Cl4Cu4I2KRb [#6]
functional: r2SCAN
atomic volume: 26.3 A^3/atom

Li2CN2 [I4/mmm], -1% biaxial strain in the (001) plane
functional: optB88-vdW
atomic volume: 11.7 A^3/atom
experimental value: unstrained Li2CN2 (I4/mmm): volume = 11.78 Å³/atom (diffraction)

orthorhombic BW, ε_biax = -1.2% in the (001) plane
functional: PET-OMAD-S (machine-learned potential)
E_strained − E_unstrained: 4.435 meV/atom
average in-plane stress (tensile positive): -6.065 GPa

RbAlP [C2/m], -1.6% uniaxial strain along [010]
functional: PBEsol
harmonic mean of the directional hole effective masses: 0.489 m0
E_strained − E_unstrained: 1.437 meV/atom
uniaxial tensile stress (negative in compression): -1.095 GPa